Computed values

MgSnN2 in R3m by AM05 -> single-crystal elastic constant C44 41.93 GPa, Hill-averaged Poisson ratio 0.303, polycrystalline longitudinal elastic wave velocity v_l 6.086 km s⁻¹, polycrystalline transverse sound velocity 3.236 km s⁻¹, θ_D from elastic constants 441.7 K
CoPtPd in P3m1 by EAM (force field) -> single-crystal elastic constant C44 61.70 GPa, Hill-averaged Poisson ratio 0.366, polycrystalline longitudinal elastic wave velocity v_l 4.768 km s⁻¹, polycrystalline transverse sound velocity 2.190 km s⁻¹, θ_D from elastic constants 307.5 K
Li in Im-3m by PBE -> single-crystal elastic constant C44 11.03 GPa, Hill-averaged Poisson ratio 0.361; vs experimental value: C44 = 10.8 GPa (single crystal), Poisson's ratio = 0.381 (acoustic pulse-echo)
Te-I by PBE+D3(BJ) -> single-crystal elastic constant C44 51.61 GPa, Hill-averaged Poisson ratio 0.228, polycrystalline longitudinal elastic wave velocity v_l 3.316 km s⁻¹, polycrystalline transverse sound velocity 1.969 km s⁻¹, θ_D from elastic constants 204.9 K; vs experimental value: C44 = 30.94 GPa (trigonal, single crystal, 298 K), Poisson's ratio = 0.33 (hexagonal), longitudinal speed of sound = 2610 m/s, transverse speed of sound = 1.41 km/s (polycrystal, 98% dense, ultrasonic pulse-echo), Debye temperature = 153 K (trigonal)
TiNbCN in P4/mmm by MACE-MPA-0 (machine-learned potential) -> single-crystal elastic constant C44 139.1 GPa
InTe in P63/mmc by PET-OMat-S+D3(BJ) (machine-learned potential) -> single-crystal elastic constant C44 9.38 GPa, Hill-averaged Poisson ratio 0.279
SnSiP2 in P3m1 by PBE -> single-crystal elastic constant C44 -0.16 GPa
HfZrCrN3 in P3m1 by SevenNet-l3i5 (machine-learned potential) (remark: not the ground state) -> single-crystal elastic constant C44 81.82 GPa, Hill-averaged Poisson ratio 0.358, polycrystalline longitudinal elastic wave velocity v_l 5.431 km s⁻¹, polycrystalline transverse sound velocity 2.555 km s⁻¹, θ_D from elastic constants 387.1 K
Sb4SeTe5 in R-3m by PBE+D3(BJ) -> single-crystal elastic constant C44 35.20 GPa, Hill-averaged Poisson ratio 0.234
Mg2AsBr in R3m by LDA (remark: doubtful) -> single-crystal elastic constant C44 8.14 GPa, Hill-averaged Poisson ratio 0.364, polycrystalline longitudinal elastic wave velocity v_l 3.733 km s⁻¹, polycrystalline transverse sound velocity 1.727 km s⁻¹, θ_D from elastic constants 190.3 K
Fe4Co3 in R-3m by EAM (force field) -> single-crystal elastic constant C44 35.24 GPa, Hill-averaged Poisson ratio 0.372, polycrystalline longitudinal elastic wave velocity v_l 4.741 km s⁻¹, polycrystalline transverse sound velocity 2.138 km s⁻¹, θ_D from elastic constants 318.7 K
La2PtPdBi2 in R3m by PBE (remark: doubtful) -> single-crystal elastic constant C44 36.06 GPa, Hill-averaged Poisson ratio 0.305, polycrystalline longitudinal elastic wave velocity v_l 3.475 km s⁻¹, polycrystalline transverse sound velocity 1.841 km s⁻¹, θ_D from elastic constants 200.5 K
MoSiC2 in P3m1 by PET-MAD-S 1.6 (machine-learned potential) -> single-crystal elastic constant C44 49.43 GPa
In2GaAlAs4 in P-42m by MACE-MPA-0 (machine-learned potential) -> single-crystal elastic constant C44 38.00 GPa, Hill-averaged Poisson ratio 0.313, Vickers hardness H_V from an empirical formula 3.830 GPa, polycrystalline longitudinal elastic wave velocity v_l 4.363 km s⁻¹, polycrystalline transverse sound velocity 2.278 km s⁻¹, θ_D from elastic constants 254.2 K
SnSi4C5 in R3m by PET-MAD-S 1.6+D3(BJ) (machine-learned potential) -> single-crystal elastic constant C44 122.8 GPa
AgCuIn2 in P3m1 by MACE-MPA-0 (machine-learned potential) -> single-crystal elastic constant C44 7.12 GPa, Hill-averaged Poisson ratio 0.437, polycrystalline longitudinal elastic wave velocity v_l 2.880 km s⁻¹, polycrystalline transverse sound velocity 0.965 km s⁻¹, θ_D from elastic constants 119.5 K
Pb2CGe in R3m by PET-OMat-S (machine-learned potential) -> single-crystal elastic constant C44 17.99 GPa
TaTi2C2Si in P3m1 by MACE-MPA-0 (machine-learned potential) -> single-crystal elastic constant C44 156.3 GPa, Hill-averaged Poisson ratio 0.232, polycrystalline longitudinal elastic wave velocity v_l 7.317 km s⁻¹, polycrystalline transverse sound velocity 4.324 km s⁻¹, θ_D from elastic constants 618.3 K
BiRuFe2O6 in R3 by SevenNet-l3i5 (machine-learned potential) -> single-crystal elastic constant C44 39.30 GPa
YInN2 in P4/nmm by PET-MAD-S 1.6 (machine-learned potential) -> single-crystal elastic constant C44 115.4 GPa, Hill-averaged Poisson ratio 0.223, polycrystalline longitudinal elastic wave velocity v_l 6.475 km s⁻¹, polycrystalline transverse sound velocity 3.867 km s⁻¹, θ_D from elastic constants 532.6 K
B2 ScAl by LDA -> single-crystal elastic constant C44 101.6 GPa, Hill-averaged Poisson ratio 0.268
Ba2FeTaO6 in P4/mmm by MACE-MPA-0 (machine-learned potential) -> single-crystal elastic constant C44 84.39 GPa, Hill-averaged Poisson ratio 0.260, polycrystalline longitudinal elastic wave velocity v_l 5.868 km s⁻¹, polycrystalline transverse sound velocity 3.344 km s⁻¹, θ_D from elastic constants 459.7 K
Ba3TaHf2O9 in P4/mmm by SevenNet-l3i5 (machine-learned potential) -> single-crystal elastic constant C44 74.88 GPa
MgCd3Zn2O6 in P3m1 by SevenNet-0 (machine-learned potential) -> single-crystal elastic constant C44 19.78 GPa